Measurements on Ag2O3 (Fdd2) find a volume of 12.36 Å³/atom (diffraction). DFT-PBEsol gives Ag2O3 [Fdd2] a volume of 12.4 Å³ per atom.
DFT-PBEsol gives the (0 1 0) facet of monoclinic Fe$_{2}$AgS$_{3}$ [P2$_{1}$/c] (9.2 Å thick film) (remark: doubtful) a net magnetic moment of 0.00 μB per atom.
MACE-MPA-0 (machine-learned potential) gives Co7Pd3 [P-6m2] a formation energy of 0.09 eV per atom.
hybrid DFT (HSE06) gives a neutral As-on-Pd antisite defect (12-fold site) in tetragonal PtPd$_{5}$As [P4/mmm] (28 atoms/cell) a density of states within about 0.4 eV of the Fermi level of 0.412 states/eV per atom.